DFT results

CdGaAsS (R3m) by r²SCAN -> ΔEf -0.63 eV/atom
Pd2AgZn (Fm-3m, cubic), at 12 GPa by PET-OMAD-S (machine-learned potential) (remark: without LO-TO splitting) -> highest Γ-point phonon frequency 235 cm^-1
ScSi2TaO8 (I-4m2, tetragonal) by PET-OMAD-S (machine-learned potential) -> G_VRH 107.4 GPa, Hill-averaged Young's modulus 277.4 GPa, second-order elastic constant C11 408.0 GPa, second-order elastic constant C12 69.01 GPa, second-order elastic constant C13 147.5 GPa, second-order elastic constant C33 481.0 GPa
LaBi2O4Br (P4/mmm, tetragonal), -0.8% uniaxial strain along [100] by vdW-DF3-opt1 -> elastic strain energy 0.421 meV atom⁻¹, uniaxial stress (tension positive) -0.906 GPa
Ti3Ru3C2N4 (P3m1, trigonal) by MACE-MPA-0 (machine-learned potential) -> ΔEf -0.52 eV/atom
delafossite AgInO2, -1.6% biaxial strain in the (11-20) plane by PBEsol+D3(BJ) -> average volume per atom 14.4 Å³/atom [observed: unstrained AgInO2 (R-3m): volume = 14.63 Å³/atom (diffraction)]
K3AgCl4 (Cmmm, orthorhombic) by r²SCAN -> me* 0.46 m0
BaAl2Sn2 (I4/mmm, tetragonal) by HSE (remark: doubtful: it relaxed to a cell whose proportions differ from the given one's by over 8%) -> density of states within about 0.2 eV of the Fermi energy 0.209 states/eV per atom